{"formula": "cubic Mg4Ir7As6", "sg": "No. 229", "xc": "DFT (r2SCAN)", "total magnetic moment per atom [μB/atom]": 0.00}
{"formula": "PdAl2", "sg": "Fm-3m", "xc": "DFT (PBEsol)", "volume [A^3/atom]": 17.0}
{"formula": "CaTiO3", "sg": "R3c", "xc": "DFT (r2SCAN)", "static εr": 53.9, "lab value": "CaTiO3 (Pnma): static permittivity 175 (ceramic, microwave frequency)"}
{"formula": "orthorhombic Rb2BaHgSb2", "sg": "No. 26", "xc": "r2SCAN+rVV10", "total magnetic moment per atom [μB/atom]": 0.00}
{"formula": "triclinic SbIO2F4", "sg": "No. 2", "xc": "r2SCAN+D4", "heat of formation [eV atom⁻¹]": -1.69}
{"formula": "orthorhombic Li2VOF5", "sg": "No. 44", "xc": "r2SCAN+rVV10", "volume [A^3/atom]": 12.8}
{"formula": "trigonal Lu5BCF", "sg": "No. 164", "xc": "DFT (r2SCAN)", "remark": "the magnetic order is undecided", "total magnetic moment per atom [μB/atom]": 0.14}
{"formula": "TlCuMnSe2", "sg": "I-4m2", "xc": "DFT (r2SCAN)", "remark": "or more", "maximum eigenvalue of the hole effective-mass tensor [m_e]": 50}
{"formula": "monoclinic CsZnSiTe3", "sg": "No. 12", "xc": "DFT (PBEsol)", "total magnetic moment per atom [μB/atom]": 0.00}
{"formula": "rhombohedral Al2SnO(BO3)2", "sg": "No. 148", "xc": "r2SCAN, of the electrons alone, at long wavelengths", "refractive index anisotropy (Δn)": 0.139, "real part of the refractive index": 1.704}
{"formula": "tetragonal Tc3Al", "sg": "No. 123", "xc": "DFT (r2SCAN)", "total magnetic moment per atom [μB/atom]": 0.00}
{"formula": "orthorhombic PbSnF4", "sg": "No. 39", "xc": "DFT (r2SCAN)", "high-frequency relative permittivity": 3.60}
{"formula": "rhombohedral Cs4KLiGa2F12", "sg": "No. 166", "xc": "r2SCAN, of the electrons alone, at long wavelengths", "real part of the refractive index": 1.482, "refractive index anisotropy (Δn)": 0.007}
{"formula": "trigonal GaAsCl", "sg": "No. 164", "xc": "hybrid DFT (HSE06)", "calculated electronic band gap [eV]": 1.21}
{"formula": "tetragonal SrPtSi3", "sg": "No. 107", "xc": "DFT (PBEsol)", "ω_log [meV]": 21.7, "defect-free London length λL [nm]": 50, "coherence length ξ of the defect-free superconductor [nm]": 883, "twice the first moment of the Eliashberg function α²F(ω) [meV²]": 337}
{"formula": "SeI2", "sg": "P42/mnm", "xc": "rev-vdW-DF2", "volume [A^3/atom]": 40.7}
{"formula": "1T-TiTe2", "xc": "r2SCAN+rVV10", "heat of formation [eV atom⁻¹]": -0.83, "lab value": "formation enthalpy -50.9 kcal/mol"}
{"formula": "tetragonal Sc7Ru6N2", "sg": "No. 139", "xc": "r2SCAN+rVV10", "calculated electronic band gap [eV]": 0.00}
{"formula": "tetragonal Pt3PbP", "sg": "No. 99", "xc": "DFT (PBEsol)", "ω_log [meV]": 8.9, "defect-free London length λL [nm]": 67, "coherence length ξ of the defect-free superconductor [nm]": 44, "spread of SC gap Δ(k) over the FS [%]": 38, "twice the first moment of the Eliashberg function α²F(ω) [meV²]": 203}
{"formula": "Rb3Au4", "sg": "R-3m", "xc": "r2SCAN+rVV10", "width of the transparency window above the lowest plasmon [eV]": 0.00, "width of the photon-energy range with indefinite permittivity [eV]": 0.20, "CIELAB chroma": 10, "CIE 1976 lightness (L*)": 62, "CIE a*": -8, "b*": -6}
{"formula": "tetragonal Zn2PI", "sg": "No. 115", "xc": "DFT (r2SCAN)", "density [g/cm^3]": 4.71, "decomposition energy (negative if stable) [meV per atom]": 28, "atomization energy per atom [eV atom⁻¹]": 2.32}
{"formula": "wurtzite-derived Zn2SbN3", "xc": "hybrid DFT (HSE06)", "calculated minimum vertical gap between the valence and conduction bands [eV]": 1.61, "density [g/cm^3]": 6.30, "decomposition energy (negative if stable) [meV per atom]": 165, "lab value": "Zn2SbN3 (alloy, P63mc): band gap 1.55 eV (film, 4.25 K, near-band-edge photoluminescence)"}
{"formula": "rhombohedral BaCaNH", "sg": "No. 166", "xc": "r2SCAN+rVV10", "volume [A^3/atom]": 18.8}
{"formula": "LaZrN2", "sg": "R-3m", "xc": "DFT (r2SCAN)", "ρ(300 K) for 8 nm × 8 nm wire from r2SCAN [μΩ cm]": 36.5}